Ba₂Bi (I4/mmm) by r2SCAN+rVV10 -> volume 44.3 Å³ per atom
PdTl₂ (Fm3̄m) by r2SCAN -> volume 24.5 Å³ per atom [measured: PdTl2 (I4/mcm): volume 21.58 Å³/atom (diffraction)]
Cs₂Au₂Hg (Cm) by r2SCAN -> volume 40.4 Å³ per atom
Hf₂ReIr (P4/mmm) by r2SCAN -> volume 17.3 Å³ per atom